Compound & Symmetry & System & Method & Remark & Result & expt. \\
\hline
ordered CdBeS$_{1.5}$Se$_{0.5}$ & Amm2, #38 & - & DFT (PBEsol) & without LO-TO splitting & top zone-centre optical mode 531 1/cm & - \\
Re3Ag & Cmmm & - & DFT (PBEsol) & without LO-TO splitting & top zone-centre optical mode 189 1/cm & - \\
BiSbSeTe$_2$ & P2/m, #10 & - & r²SCAN+D3(BJ) & - & average distance d$_{avg}$ from Sb to the 6 nearest atoms 3.011 angstrom; average distance d$_{avg}$ from Bi to the 6 nearest atoms 3.050 angstrom & - \\
ordered Al$_{0.25}$Ga$_{0.75}$Se & C2, #5 & - & r2SCAN meta-GGA & - & average electron effective mass 0.25 m_e & - \\
zinc-blende Si$_{0.5}$Ge$_{0.5}$ & F-43m, #216 & -1.2% biaxial strain parallel to (110) & Tersoff (force field) & - & total energy per atom referenced to zero strain 3.749 meV per atom; direction-averaged in-plane stress σ$_{ip}$ (positive for tension) -2.395 GPa & - \\
ordered Cd$_{0.25}$Hg$_{0.375}$Zn$_{0.375}$Se & P3m1, #156 & - & DFT (PBEsol) & - & average volume per atom 26.2 Å³/atom & - \\
S$_5$SeZr$_3$ & Cm, #8 & - & r²SCAN+D3(BJ) & - & mean Zr-site bond distance (CN = 6) 2.584 angstrom & - \\
Ni2AuIn & P4/mmm & - & LAK & doubtful: the average over energy may be far from the value at the Fermi level itself, and can even change the other way & density of electronic states g(E) within roughly 0.2 eV on either side of the Fermi level 0.302 states/eV per atom & - \\
Hg2Zn3Se4Te & R3m & at 8 GPa & r²SCAN+D3(BJ) & - & average volume per atom 23.4 Å³/atom & - \\
CuGa3As2Te2 & P-4m2 & - & r2SCAN meta-GGA & - & a-axis lattice constant 4.119 angstrom; cell parameter along the c axis 11.77 angstrom; ρ$_{calc}$ 5.636 g cm⁻³; mean nearest-neighbour distance 2.501 angstrom & - \\
Zr3Au & P4/mmm & - & r2SCAN meta-GGA & - & ρ$_{calc}$ 9.060 g cm⁻³; mean nearest-neighbour distance 3.031 angstrom; a-axis lattice constant 3.243 angstrom; cell parameter along the c axis 8.204 angstrom; mean Zr-site bond distance (CN = 14) 3.289 angstrom & - \\
MgPdTe & F-43m, #216 & - & r2SCAN meta-GGA & - & density of electronic states g(E) within roughly 0.2 eV on either side of the Fermi level 0.044 states/eV per atom & - \\
Ge$_3$PbSi & Imm2, #44 & ε_[010] = +1.5%, uniaxial & r2SCAN meta-GGA & without LO-TO splitting & top zone-centre optical mode 421 1/cm & - \\
YScNb2O8 & I-4 & - & r²SCAN+D3(BJ)-ATM & doubtful & reciprocal of the direction-averaged inverse hole effective mass 2.004 m_e & - \\
LiPSr & P-6m2, #187 & -1.2% biaxial strain parallel to (11-20) & SG4 & without LO-TO splitting & top zone-centre optical mode 452 1/cm & - \\
HfZr3C4 & Pm-3m & - & PET-OMAD-S (machine-learned potential) & - & average volume per atom 12.6 Å³/atom & - \\
Rh2O3(II)-type In$_2$O$_3$ & - & - & PBE0-1/3 & without LO-TO splitting & top zone-centre optical mode 643 1/cm & In2O3 (Ia-3): highest zone-centre phonon = 636 cm⁻¹ (at 10 K, by Raman spectroscopy, on a single crystal) \\
Li2TlAlSe2S2 & C2 & - & HSE06 hybrid DFT & - & mean Tl-site bond distance (CN = 4) 2.606 angstrom & - \\
Ca3Zn & P-6m2 & - & BEEF-vdW & without LO-TO splitting & top zone-centre optical mode 157 1/cm & - \\
BaBiO$_6$SrTa & R3, #146 & - & SG4 & doubtful: it includes the strain energy of another functional's geometry & formation energy referenced to the R-3 phases of Ba$_2$BiTaO$_6$ and Sr$_2$BiTaO$_6$ 3.564 meV per atom & - \\
Al$_4$NbTi & F-43m, #216 & - & r2SCAN meta-GGA & - & density of electronic states g(E) within roughly 0.2 eV on either side of the Fermi level 0.443 states/eV per atom; modulus of rigidity (Hill average) 105.1 GPa; Young's modulus (Voigt–Reuss–Hill average) 251.0 GPa; elastic tensor component C$_{11}$ 289.0 GPa; elastic tensor component C$_{12}$ 60.48 GPa; elastic tensor component C$_{44}$ 99.42 GPa & - \\
KRbS & F-43m, #216 & - & DFT (PBEsol) & - & modulus of rigidity (Hill average) 8.46 GPa; Young's modulus (Voigt–Reuss–Hill average) 22.11 GPa; elastic tensor component C$_{11}$ 33.60 GPa; elastic tensor component C$_{12}$ 11.72 GPa; elastic tensor component C$_{44}$ 7.12 GPa & - \\
AgAl & Pnma, #62 & - & HSE06 hybrid DFT & - & density of electronic states g(E) within roughly 0.2 eV on either side of the Fermi level 0.165 states/eV per atom & - \\
ordered AuInTe$_{0.5}$Se$_{1.5}$ & C2, #5 & - & MACE-MPA-0 (machine-learned potential) & without LO-TO splitting & top zone-centre optical mode 186 1/cm & - \\
CaF$_6$Pd & Fm-3m, #225 & - & HSE06 hybrid DFT & - & calculated E$_{gap}$ 4.34 eV & - \\
ZnAlGaO4 & Imma & - & r2SCAN meta-GGA & - & ρ$_{calc}$ 5.436 g cm⁻³; mean nearest-neighbour distance 1.932 angstrom; a-axis lattice constant 5.760 angstrom; cell length b 5.835 angstrom; cell parameter along the c axis 8.220 angstrom; average distance d$_{avg}$ from Ga to the 6 nearest atoms 1.981 angstrom & - \\
Ca$_2$SnTe$_3$ & Immm, #71 & ε_[010] = -2%, uniaxial & DFT-LDA & - & average volume per atom 30.2 Å³/atom & - \\
Be$_3$CdSe$_4$ & P-43m, #215 & - & evGW0@r²SCAN & - & calculated E$_{gap}$ 3.83 eV & - \\
ordered AlSBr$_{0.25}$Cl$_{0.25}$I$_{0.5}$ & P1, #1 & - & SCAN0 & - & calculated direct band gap 3.797 eV & - \\
SnGe3C2 & P3m1 & at 5 GPa & r2SCAN meta-GGA & - & min. optical phonon freq. at Γ (imag. as negative) 64.99 1/cm & - \\
OZn & P6$_3$mc, #186 & - & HSE03 & - & calculated E$_{gap}$ 2.16 eV & OZn (wurtzite, P63mc): band gap = 3.37 eV (bulk) \\
ordered LiAl$_{0.5}$Ga$_{0.5}$Se$_2$ & I-4, #82 & - & SOGGA11 & doubtful: it includes the strain energy of another functional's geometry & ΔH$_f$ -0.92 eV/atom & - \\